DFT results

With LAK, we obtain for ordered Ti0.5Zr0.5B2 (P6/mmm, #191) an atomic volume of 10 Å³/atom.
With PET-MAD-S 1.6 (machine-learned potential), we obtain for RbCdYBr5Cl (P1) an atomic volume of 37 Å³/atom.
Calculations on TlFeB2O6 (R-3, #148) with r2SCAN meta-GGA (remark: not the ground state) yield an atomic volume of 10 Å³/atom.
With ωB97X, we obtain for KBa2SbO (P4/mmm, #123) an atomic volume of 31 Å³/atom.
Calculations on the Sc-Mo-Cr compound ScMoCr4 (F-43m, #216) with r2SCAN meta-GGA yield an atomic volume of 14 Å³/atom.
Calculations on WRu4Al3 (P4/mmm) with SCAN yield an atomic volume of 13 Å³/atom.
Calculations on TaPO5 (P4/nmm, #129) (under 20 GPa pressure) with GGA-PBEsol yield an atomic volume of 11 Å³/atom. Experimentally, TaPO5 (P21/c) at ambient pressure has a volume of 14.08 Å³/atom (diffraction).
With vdW-DF2, we obtain for cadmium magnesium selenide (CdMg2Se3) (Immm, #71) an atomic volume of 24 Å³/atom.